## CaCdBr$_4$, free-standing 2D crystal
DFT (LDA) results
ionization potential (IP): 7.62 eV

## rhombohedral BiI$_3$, free-standing 2D crystal, thickness of 3 layers
DFT (LDA) results
ionization potential (IP): 6.45 eV
measured: BiI3 (R-3): ionisation energy 6.3 eV (film, ultraviolet photoelectron spectroscopy)